Calculated properties

[PBEsol+D3(BJ)] NaCl-type sodium bromide, biaxial ε∥ = +3%, (111) plane: average volume per atom = 25.1 Å3/atom [experiment: unstrained NaBr (Fm-3m): volume = 26.64 Å³/atom (diffraction)]
[DFT-PBEsol] MgPb3Se4 [Pm-3m]: enthalpy of formation = -0.64 eV/atom